Calculated properties

Ge3SbGaTe6 (R3m, rhombohedral) by rVV10 → volume per atom 30 Å³ per atom
AlBAs2 (P-4m2, tetragonal), +0.5% (001) biaxial strain by TM → volume per atom 18 Å³ per atom
half-Heusler ZrNiGe, -1.5% (001) biaxial strain by DFT-r2SCAN → volume per atom 16 Å³ per atom
Pd3CuAu2In6 (R-3, rhombohedral) by OFR2 → volume per atom 20 Å³ per atom
B20 iron monosilicide by DFT (LDA) → volume per atom 10 Å³ per atom
HfNbO4 (I-4m2, tetragonal), at 4 GPa by DFT-PBEsol → volume per atom 13 Å³ per atom
ordered In0.6Ga0.2Al0.2P (Cm, monoclinic), at 6 GPa by GFN1-xTB (tight binding) → volume per atom 23 Å³ per atom
tungsten mononitride (WN) (Pnma, orthorhombic) by optB86b-vdW → volume per atom 10 Å³ per atom; vs experiment: WN (P-6m2): volume = 10.23 Å³/atom (diffraction)
ordered Mg0.25Cd0.25Zn0.5Te0.5S0.5 (Cm, monoclinic) by optPBE-vdW → volume per atom 27 Å³ per atom
D022 VPt3 (I4/mmm), +0.75% uniaxial strain along [110] by SOGGA11 → volume per atom 15 Å³ per atom; vs experiment: unstrained VPt3 (I4/mmm): volume = 14.36 Å³/atom (diffraction)
ZrTa2MoB4 (Pmm2, orthorhombic) by DFT-r2SCAN → volume per atom 12 Å³ per atom
rock-salt scandium monoselenide (Fm-3m, cubic), +2% (001) biaxial strain by LAK → volume per atom 22 Å³ per atom; vs experiment: unstrained ScSe (Fm-3m): volume = 20.09 Å³/atom (diffraction)
ordered Fr2KI2.5Br0.5 (C2/m, monoclinic) by r2SCAN+D3(BJ) → volume per atom 53 Å³ per atom
Sn3PtS6Se2 (P3m1, trigonal), under uniaxial strain of +2.4% in the [11-20] direction by PET-OMat-S+D3(BJ) (machine-learned potential) → volume per atom 22 Å³ per atom
In2SnS (I-42d, tetragonal), under uniaxial strain of +1.5% in the [110] direction by PET-OMat-S (machine-learned potential) → volume per atom 32 Å³ per atom
ordered In0.5Ga0.25Al0.25S (I-4, tetragonal) by DFT-HSE06 → volume per atom 25 Å³ per atom
ordered K0.5Na0.5MgAs (P4mm, tetragonal) by DFT (LDA) → volume per atom 24 Å³ per atom
Mg4ZnSn (P4/mmm) by rMS-RPBEl → volume per atom 25 Å³ per atom
Ba2LaBiO6 (Fm-3m, cubic) by DFT-HSE06 → volume per atom 17 Å³ per atom
hafnium ditelluride (HfTe2) (P63mc, hexagonal), -1% (0001) biaxial strain by rev-vdW-DF2 → volume per atom 30 Å³ per atom
BaCdPb (P63/mmc, hexagonal) by r2SCAN+SOC → volume per atom 35 Å³ per atom
Mg4BiPN6 (Cm, monoclinic) by PET-OMat-S+D3(BJ) (machine-learned potential) → volume per atom 13 Å³ per atom
PrFe2SiGe (Cmcm, orthorhombic) by DFT-PBEsol → volume per atom 15 Å³ per atom
Bi2SeSTe (Cm) by vdW-DF → volume per atom 33 Å³ per atom